tetragonal Sc3Cu2Cd in P4/mmm, no. 123 was studied in HSE, where its volume equals 18.9 Å3/atom.

Within GGA-PBEsol, orthorhombic ordered Cd0.25Hg0.75S0.25Te0.75 in Amm2, no. 38 (+1% biaxial strain in the (001) plane) is found to have a volume of 32.2 Å3/atom.

GeCl2Br2 in C2/c (at 6 GPa) was studied in PET-OMat-S+D3(BJ) (machine-learned potential), where its volume equals 23.5 Å3/atom.

orthorhombic Ta3SnSi in Cmmm, no. 65 was studied in TM (remark: doubtful: the cell isn't fully relaxed), where its volume equals 17.4 Å3/atom.

In4GeSb2Se in I-42m was studied in r²SCAN, where its volume equals 32.5 Å3/atom.

trigonal In3AlNAs3 in P3m1, no. 156 (+2.4% biaxial strain in the (0001) plane) was studied in GGA-PBEsol, where its volume equals 24.1 Å3/atom.

Within rev-vdW-DF2, monoclinic indium monotelluride in C2/m, no. 12 is found to have a volume of 35.4 Å3/atom. In experiments on InTe (Fm-3m), the volume is 29.22 Å³/atom (diffraction).

rhombohedral Rb3SbSeTe3 in R3m, no. 160 was studied in PET-OMat-S (machine-learned potential), where its volume equals 43.6 Å3/atom.

Ca2LaIr in Cmcm was studied in HSE03, where its volume equals 32.1 Å3/atom.

monoclinic LaV2O6 in C2/m, no. 12 was studied in vdW-DF2, where its volume equals 16.2 Å3/atom.

Within r²SCAN, Sc5Hf3O8 in R-3m is found to have a volume of 11.4 Å3/atom.

Within GGA-PBEsol, trigonal AuCuIn2Bi4 in P3m1, no. 156 is found to have a volume of 26.8 Å3/atom.

Within HSE03, PdFeCo6 in Cmmm is found to have a volume of 12.5 Å3/atom.

Within rev-vdW-DF2, trigonal Ge2CdBr6 in P-31m, no. 162 is found to have a volume of 29.4 Å3/atom.

Within LDA, rock-salt InN in Fm-3m (-2.4% biaxial strain in the (001) plane) is found to have a volume of 11.9 Å3/atom. As measured, unstrained InN (P63mc) has a volume of 15.39 Å³/atom (diffraction).

Within r²SCAN, rock-salt ZrN in Fm-3m is found to have a volume of 12.1 Å3/atom. Experimentally, it has a volume of 11.99 Å³/atom (diffraction).

orthorhombic Zr3Ge4 in Cmcm, no. 63 was studied in r²SCAN, where its volume equals 18.8 Å3/atom.

Within LDA, tetragonal Ba2Pt3CuSn4 in P-4m2, no. 115 is found to have a volume of 23.0 Å3/atom.

tetragonal NbW7 in P4/mmm, no. 123 (at 12 GPa) was studied in HISS+SOC, where its volume equals 15.4 Å3/atom.

trigonal Sn2PtS3Se3 in P3m1, no. 156 (-1.6% biaxial strain in the (0001) plane) was studied in rev-vdW-DF2, where its volume equals 22.6 Å3/atom.

trigonal Mo3MnIn2C2 in P3m1, no. 156 was studied in PET-OMat-S (machine-learned potential), where its volume equals 14.2 Å3/atom.

Within rev-vdW-DF2, TiV3SSe7 in Pm is found to have a volume of 20.1 Å3/atom.

Within MACE-MPA-0+D3(BJ) (machine-learned potential), orthorhombic SiS2 in Ibam (+2% uniaxial strain along [001]) is found to have a volume of 24.5 Å3/atom. When unstrained SiS2 (Ibam) is measured, the volume is 24.96 Å³/atom (diffraction).

trigonal UBi2O6 in P-3m1, no. 164 (+2% biaxial strain in the (0001) plane) was studied in PBEsol+SOC, where its volume equals 14.0 Å3/atom.

TaFeIrNi in Pmmm was studied in PET-OMat-S (machine-learned potential), where its volume equals 13.5 Å3/atom.

Within PET-OMAD-S (machine-learned potential), monoclinic AgBi2S3Cl in P21/m, no. 11 (+1% biaxial strain in the (001) plane) is found to have a volume of 22.7 Å3/atom. As measured, unstrained AgBi2S3Cl (P21/m) has a volume of 23.39 Å³/atom (diffraction).

tetragonal FeCuGa2 in P4/mmm, no. 123 was studied in GGA-PBEsol, where its volume equals 12.4 Å3/atom.

Within GGA-PBEsol, MgVF6 in C2/m (-2% biaxial strain in the (100) plane) is found to have a volume of 12.9 Å3/atom.

TeP2O6F2 in P-3 (+2% biaxial strain in the (0001) plane) was studied in rev-vdW-DF2, where its volume equals 14.6 Å3/atom.

tetragonal CsMg4Bi3 in P4/mmm, no. 123 was studied in PET-OMat-S (machine-learned potential), where its volume equals 34.9 Å3/atom.

InAl3N3Sb in Cm was studied in WC, where its volume equals 15.8 Å3/atom.

Within r²SCAN, tetragonal Ga7N2P5 in I-4m2, no. 119 is found to have a volume of 17.4 Å3/atom.